DFT results

monoclinic HfRe2S3Se2Te in Cm, biaxially strained by -2.4% in the (001) plane | rev-vdW-DF2 | theoretical smallest direct gap 0.892 eV
monoclinic AsGeHRb2 in P2_1/m | SG4 (remark: doubtful: the gap is so narrow that the bands may be inverted) | hole mass (harmonic mean over directions) 0.277 m_e
cubic Cu7Rh in Fm-3m | GFN1-xTB (tight binding) | bulk modulus 87 GPa
hexagonal Mg3N2 in P6_3/mmc | PBEsol | volume 12.6 Å³ per atom
rhombohedral Bi2CaSn2 in R-3m | PET-OMAD-S (machine-learned potential) | volume 31.5 Å³ per atom
Sr2Bi2O2Se3 in C2/m, +3% biaxial strain in the (001) plane, other dimensions held | PBEsol (remark: doubtful) | hole mass (harmonic mean over directions) 0.371 m_e
cubic Nb in Im-3m, applied [110]–[001] shear of +1.8% | PBEsol | density of states within about 0.2 eV of the Fermi level 1.527 states/eV per atom | mean Fermi velocity 5.601 10⁵ m/s
CoPdB2 in Pmc21, on the lattice of CoNiB2 | PBEsol | mean distance to the nearest neighbour 1.885 Å | mean distance from the Pd site to its 7 nearest neighbours 2.141 Å
tetragonal CoPt6Sn in P4/mmm, biaxially strained by +2% in the (001) plane | WC | net magnetic moment 0.44 μB per atom
Ir2Co3PtAl2 in Pmmm, -1% biaxial strain in the (001) plane | HISS | net magnetic moment 0.89 μB per atom
tetragonal S2Si, P = 3 GPa | HSE06 | theoretical band gap 3.77 eV
rhombohedral Pb2Sb2Sr in R-3m | MACE-MPA-0 (machine-learned potential) (remark: without LO-TO splitting) | highest zone-center phonon frequency 128 cm⁻¹
Ca2BiI in R-3m, on the lattice of Sr2BiI | CAM-B3LYP | theoretical smallest direct gap 4.252 eV
monoclinic InS3Sb3Te3 in Pm | rMS-RPBEl | theoretical band gap 0.17 eV
Fe5Co2 in C2/m | PBEsol | lattice constant a 8.856 Å | lattice constant b 2.799 Å | lattice constant c 6.273 Å | density 8.572 g/cm³ | mean distance to the nearest neighbour 2.419 Å | β of the conventional cell 98.23 °
tetragonal GeHf2O8Zr in P-42m | LDA (remark: doubtful) | hole mass (harmonic mean over directions) 2.610 m_e
orthorhombic Ag5Cu3 in Amm2, under uniaxial strain of +1.6% in the [010] direction | r2SCAN | theoretical band gap 0.00 eV
rhombohedral Fe3Nb2Ni in R-3m, uud state | PBEsol+SOC | density of states within about 0.2 eV of the Fermi level 1.554 states/eV per atom | largest spin moment on one atom 0.897 μB | largest orbital moment on one atom, in size 0.030 μB | energy relative to the parallel start 78.13 meV per Fe atom
orthorhombic BrCrS in Pmmn, at the lattice parameters of CrSCl | LDA | largest spin moment on one atom 2.635 μB [measured: BrCrS (Pmmn): ordered moment 3.09 μB (for Cr, at 1.8 K, by neutron diffraction, on a powder)]
Mn5Fe3 in Cmmm | MACE-MPA-0 (machine-learned potential) | bulk modulus 156 GPa
tetragonal AgCdY10 in I4/mmm | PBEsol | density of states within about 0.4 eV of the Fermi level 1.395 states/eV per atom
NaSnCl3 in Pm | HSE06 | formation energy -1.35 eV per atom
monoclinic Ba4Mo2O7S in C2/m | r²SCAN+rVV10 | density of states within about 0.4 eV of the Fermi level 0.382 states/eV per atom
tetragonal Cu2Pt5Zr in I4/mmm | OFR2 | formation energy -0.60 eV per atom
orthorhombic Ge2TaVZr2 in Immm | MACE-MPA-0 (machine-learned potential) | volume 17.9 Å³ per atom
Ba2GdO6Sb double perovskite | PBEsol (remark: doubtful) | hole mass (harmonic mean over directions) 1.195 m_e
1T-PtS2, biaxially strained by +1% in the (10-10) plane | DSH | theoretical band gap 1.23 eV [measured: unstrained PtS2 (P-3m1): band gap 0.7 eV (powder, quoted from Hulliger)]
CuAlOTe in P4/nmm | SevenNet-l3i5 (machine-learned potential) | lowest optical phonon at the zone centre (negative if imaginary) -74.89 cm⁻¹
rhombohedral Hg2SnTe4Zn in R3m | r2SCAN | density 8.104 g/cm³ | mean distance to the nearest neighbour 2.972 Å | lattice constant a 4.292 Å | lattice constant c 42.22 Å | mean distance from the Sn site to its 6 nearest neighbours 3.074 Å
rhombohedral PbTe2Zn in R3m, biaxially strained by +2% in the (0001) plane, cell otherwise fixed | LDA | hole mass (harmonic mean over directions) 0.305 m_e | energy relative to the unstrained cell 6.241 meV/atom | mean in-plane stress, positive in tension 1.462 GPa
tetragonal In11Ti5 in P4mm | MACE-MPA-0 (machine-learned potential) | formation energy -0.05 eV per atom
tetragonal AsBa3Br2Cl in P4/mmm | TM | volume 39.5 Å³ per atom